Simulation summary

r2SCAN run on intermetallic Sc2RuIn (P4/mmm) finished: crystallographic density Dx = 6.556 g/cc, average nearest-neighbor distance ⟨dNN⟩ = 2.858 angstrom, unit-cell edge length a = 3.280 angstrom, unit-cell edge length c = 7.201 angstrom, average nearest-neighbor distance at the 8-coordinate Ru site = 2.772 angstrom [expt.: a = 3.303, c = 7.052 Å (293 K, diffraction)]